We ran DFT (PBE) on Ge<sub>2</sub>Bi<sub>2</sub>Te<sub>5</sub> (space group Cm) (+1% (100) biaxial strain) and found that its atomic volume is 34.3 Å³ per atom. When MgHg3S2Te2 (space group P3m1) is calculated with PET-OMAD-S (machine-learned potential), the formation energy is -0.41 eV atom⁻¹. Experiment gives SnO2 (P42/mnm) a = 4.73, c = 3.18 Å (cassiterite) and a density of 7 g/cm³ (cassiterite, synthetic). When rutile SnO<sub>2</sub> is calculated with DFT (PBEsol), the length of lattice vector a is 4.762 angstrom, the length of lattice vector c is 3.206 angstrom, the theoretical density is 6.886 g/cc and the average nearest-neighbour interatomic distance is 2.062 angstrom. When Nb<sub>3</sub>W<sub>3</sub>Co<sub>6</sub>Pt (space group Cm) is calculated with DFT (PBEsol), the electronic density of states near the Fermi level (within about 0.4 eV) is 1.059 states/eV per atom. When Ga<sub>2</sub>TeSe (space group P3m1) is calculated with MACE-MPA-0+D3(BJ) (machine-learned potential), the lowest Γ-point phonon frequency excluding acoustic modes (imaginary reported as negative) is 14.80 cm⁻¹. We ran DFT (PBEsol) on CuWO<sub>3</sub> (space group Pm-3m) and found that its theoretical density is 8.525 g/cc, its average nearest-neighbour interatomic distance is 2.090 angstrom, its length of lattice vector a is 3.861 angstrom and its average Cu-site bond length (12 nearest neighbors) is 2.730 angstrom. When AgSbHf<sub>2</sub>O<sub>6</sub> (space group R3) is calculated with HSE06 hybrid DFT, the computed band-gap energy is 4.20 eV. When Mg<sub>5</sub>ZnO<sub>6</sub> (space group C2/m) (applied [001]–[010] shear of +1.5%) is calculated with PBEsol+U, the computed direct band gap is 4.153 eV. When Cs<sub>2</sub>HgTe (space group Fm-3m) is calculated with PBE+D3(BJ), the total (electronic + ionic) dielectric constant is 13.0. When Cd<sub>2</sub>Au (space group I4/mcm) is calculated with DFT-LDA, the electronic density of states near the Fermi level (within about 0.2 eV) is 0.330 states/eV per atom. When MgCdZnSe<sub>3</sub> (space group P3m1) is calculated with WC, the formation energy is -0.80 eV atom⁻¹. When Sc<sub>2</sub>GaAlO<sub>6</sub> (space group P-6m2) (under uniaxial strain of -0.75% in the [1-100] direction) is calculated with r2SCAN meta-GGA, the average transverse strain is 0.246 %. When Hf<sub>2</sub>Ti<sub>2</sub>VN<sub>5</sub> (space group R-3m) (under uniaxial strain of -1.5% in the [11-20] direction) is calculated with DFT (PBE), the electronic density of states near the Fermi level (within about 0.2 eV) is 0.456 states/eV per atom, the ΔE vs. the undeformed cell is 2.979 meV atom⁻¹ and the longitudinal stress in uniaxial tension (+) or compression (−) is -6.125 GPa. We ran PBE0@PBE on Mg2ZnO3 (space group P-3m1) (+1% biaxial strain in the (0001) plane) and found that its computed direct band gap is 4.892 eV. We ran SevenNet-0 (machine-learned potential) on HfVO<sub>4</sub> (space group Cmmm) and found that its atomic volume is 11.5 Å³ per atom. When cubic perovskite PbTiO<sub>3</sub> (at 5 gigapascals) is calculated with GLLB-SC, the computed direct band gap is 3.067 eV. When GaAlO<sub>3</sub> (space group R32) is calculated with DFT (PBEsol), the atomic volume is 9.1 Å³ per atom. We ran DFT (PBEsol) on Ga<sub>4</sub>InN<sub>5</sub> (space group R-3m) and found that its theoretical density is 7.688 g/cc, its average nearest-neighbour interatomic distance is 2.139 angstrom, its length of lattice vector a is 3.044 angstrom, its length of lattice vector c is 37.44 angstrom and its average Ga-site bond length (6 nearest neighbors) is 2.129 angstrom. When SiO2 (P3121) is measured, the volume is 12.56 Å³/atom (diffraction). We ran CHGNet 0.3.0 (machine-learned potential) on SiO<sub>2</sub> (space group I4<sub>1</sub>/amd) and found that its atomic volume is 8.7 Å³ per atom. We ran DFT (PBE) on Sr<sub>2</sub>ZrO<sub>4</sub> (space group Pbam) and found that its computed band-gap energy is 3.54 eV. When Cu<sub>2</sub>Sc<sub>2</sub>S<sub>3</sub>Se (space group C2) (at 1.5 gigapascals) is calculated with GLLB-SC, the m<sub>e</sub>* is 0.94 m0. We ran DFT-LDA on Si<sub>2</sub>GeO<sub>6</sub> (space group C222) (+1% (001) biaxial strain) and found that its m<sub>e</sub>* is 0.54 m0. We ran DFT (PBE) on W<sub>3</sub>TaO<sub>8</sub> (space group P2/m) (remark: without LO-TO splitting) and found that its top zone-centre optical mode is 683 cm⁻¹. We ran DFT-LDA on L12 MgAg<sub>3</sub> (space group Pm-3m) (+1% (001) biaxial strain) and found that its electronic density of states near the Fermi level (within about 0.2 eV) is 0.288 states/eV per atom and its average Fermi velocity is 12.32 10⁵ m/s.